As measured, GaSb (F-43m) has an ionisation energy of 4.8 eV (photoemission threshold). Calculations on the wurtzite gallium(III) antimonide (10-10) surface (3.7 Å film) with PBEsol+D3(BJ) yield a valence band maximum below the vacuum level of 4.84 eV.
Calculations on the wurtzite zinc monoselenide (10-10) surface (P6₃mc, hexagonal) (3.4 Å film) with DFT-PBEsol yield an average nearest-neighbor distance ⟨dNN⟩ of 2.369 Å, a film thickness (nucleus to nucleus) of 1.675 Å and a shortest interatomic contact of 2.369 Å.
With AM05, we obtain for N substituting for O (next to 1 Co and 3 Cr) in CoMgCr4O8 (F-43m) (12.5% N) (remark: not the ground state; doubtful: the moment doesn't fit the electron count, so bands are partly filled on this k-mesh) a net spin magnetic moment per cell of 13.74 μB and a maximum atom-resolved spin moment of 2.781 μB.
Calculations on Li₂Ag₂SO (Immm, orthorhombic) with DFT-PBE yield a ρ_calc of 4.348 g/cm3, an average nearest-neighbor distance ⟨dNN⟩ of 2.104 Å, an a of 4.125 Å, a b of 9.881 Å, a unit-cell edge length c of 10.41 Å and a mean nearest-neighbour (NN) distance of oxygen for a coordination number of 6 of 2.062 Å.
Calculations on the MgZrRuGa (110) surface (F-43m, cubic) (9.1 Å film) with DFT-PBEsol yield a theoretical bandgap of 0.00 eV.
Calculations on ordered In₀.₄Ga₀.₄Al₀.₂P (Cm, monoclinic) with r²SCAN0 yield a theoretical largest energy gap near the Fermi level of 2.581 eV and a theoretical energy gap between occupied and unoccupied states of 2.581 eV.
Calculations on the (001) surface of YInN2 (I41/amd) (9.4 Å film) with rVV10 (remark: doubtful: it includes the strain energy of another functional's geometry) yield an E_surf of 1.18 J/m^2.
As measured, Cs2GeF6 (I1_1, Fm-3m) has a density of 4.1 g/cm³. With DFT-PBEsol, we obtain for Cs2GeF6 (P-3m1) a ρ_calc of 4.671 g/cm3, an average nearest-neighbor distance ⟨dNN⟩ of 2.107 Å, an a of 6.094 Å, a unit-cell edge length c of 5.001 Å and a mean nearest-neighbour (NN) distance of cesium for a coordination number of 12 of 3.152 Å.
Calculations on a sheet of titanium disulphide (TiS₂) (P6₃/mmc, hexagonal) (2 layers) with rev-vdW-DF2 yield a valence band maximum below the vacuum level of 6.69 eV.
Calculations on SnPbGe₂Si₂ (Cm, monoclinic) with rSCAN (remark: doubtful: it includes the strain energy of another functional's geometry) yield a mixing enthalpy with respect to Cm SnGeSi and Cm PbGeSi of 6.343 meV/atom.
Calculations on a substitutional chromium impurity at the tungsten site in ordered W₀.₅Mo₀.₅SSe (P-6m2, hexagonal) (1 in 4) with PBE+D3(BJ) (remark: doubtful) yield an a of 3.202 Å, a unit-cell edge length c of 12.37 Å, an avg. dopant–NN distance (6 neighbors) of 2.445 Å and a relative variation of the volume per atom of -0.969 %.
With DFT-PBEsol, we obtain for a substitutional phosphorus impurity at the oxygen site in bismuth oxytelluride (Bi₂O₂Te) (I4/mmm, tetragonal) (25% P) (remark: doubtful) an electronic density of states near the Fermi level (within about 0.4 eV) of 0.381 states/eV per atom.
With DFT-PBEsol, we obtain for a (110) film of cesium hexabromoplatinate(IV) (Cs₂PtBr₆) (about 8 Å thick, with H for the outermost Br) a valence band maximum below the vacuum level of 5.55 eV.
Calculations on a neutral O interstitial in W2S3Se (P3m1) (24-atom cell) with HSE06@PBE yield a theoretical largest energy gap near the Fermi level of 1.158 eV and a theoretical energy gap between occupied and unoccupied states of 1.158 eV.
Calculations on a sheet of ordered GaSe₀.₅S₀.₅ (R3m, rhombohedral) (1 layer) with HSE06@PBE yield a theoretical direct band gap of 3.233 eV.
Calculations on CdHgZnTe₃ (P3m1, trigonal) with MACE-MPA-0 (machine-learned potential) yield an average volume per atom of 34.5 Å³/atom.
With PBE0, we obtain for a neutral Al-on-P antisite in InAlPSb (P3m1) (36-atom cell) a net spin magnetic moment per cell of 2 μB and a maximum atom-resolved spin moment of 0.107 μB.
Calculations on the (001) surface of diamond cubic Si (Fd-3m) (8.2 Å film, hydrogen-capped) with DFT-PBE yield a film thickness t between the outermost non-hydrogen atom centers of 6.776 Å and a minimum interatomic distance excluding H atoms of 2.353 Å.
Experimentally, Te (P3121) has a work function of 4.7 eV (contact potential). With PBEsol+D3, we obtain for the t-tellurium (0001) surface (10.0 Å film) a work function Φ of 4.33 eV.
Experiment gives GeSe (Pnma) an electron affinity of 4.27 eV (ionisation energy less the band gap). With HSE06@PBE, we obtain for a sheet of α-germanium(II) selenide (Pnma, orthorhombic) (1 layer) an electron affinity χ of 3.14 eV.
With DFT-PBE, we obtain for a neutral Sn vacancy in Ag3Co3Sn2 (R-3m) (32-atom cell) an average outward movement of the atoms coordinating the defect site of -0.029 Å and a maximum host-atom displacement of 0.500 Å.
Calculations on a sheet of ordered BiBr₀.₅I₀.₅Cl₂ with PBE+D3(BJ) (remark: doubtful: it includes the strain energy of another functional's geometry) yield a formation enthalpy of -0.97 eV/atom.
Calculations on the GeSc₂SeTe₃ (010) surface (Imm2, orthorhombic) (11.6 Å film) with DFT-r2SCAN yield an E_surf of 0.26 J/m^2.
With DFT-PBE, we obtain for BeZn4Se5 (I-4m2) a formation enthalpy of -0.70 eV/atom.
Calculations on a sheet of hafnium(IV) sulfide (HfS₂) (P6₃/mmc, hexagonal) (4 layers) with rVV10 yield an electron affinity χ of 6.06 eV.
With DFT (LDA), we obtain for InAl3AsPSb2 (Pmm2) an average volume per atom of 25.7 Å³/atom.
With DFT-PBEsol, we obtain for Zn₂HfGeO₆ (R3, rhombohedral) a ρ_calc of 7.572 g/cm3, an average nearest-neighbor distance ⟨dNN⟩ of 1.936 Å, an a of 5.138 Å, a unit-cell edge length c of 13.75 Å, a mean nearest-neighbour (NN) distance of hafnium for a coordination number of 6 of 2.074 Å and a mean nearest-neighbour (NN) distance of germanium for a coordination number of 6 of 1.911 Å.
With DFT-PBE, we obtain for a neutral titanium-on-zirconium antisite in ordered Zr₀.₅Ti₀.₅O₂ (I-4m2, tetragonal) (under +1.6% of biaxial strain in the (001) plane, 30-atom cell, from the pure elements) (remark: doubtful) an energy of formation of 1.19 eV.
Calculations on the tetragonal barium iron arsenide (101) surface (I4/mmm, tetragonal) (11.4 Å film) with DFT-r2SCAN (remark: doubtful) yield an electronic density of states near the Fermi level (within about 0.2 eV) of 0.960 states/eV per atom.
Calculations on K₂AgVS₄ (Fddd, orthorhombic) with MS2 yield an electron band mass of 5.96 m_0.
With DFT-PBE, we obtain for the ordered In₀.₇₅Ga₀.₂₅Sb (010) surface (Cm, monoclinic) (6.9 Å film) an electron affinity χ of 4.35 eV.
Calculations on the (001) surface of TiGeSi (C2/c) (6.5 Å film) with DFT-PBE yield an average nearest-neighbor distance ⟨dNN⟩ of 2.567 Å, a film thickness (nucleus to nucleus) of 4.767 Å and a shortest interatomic contact of 2.459 Å.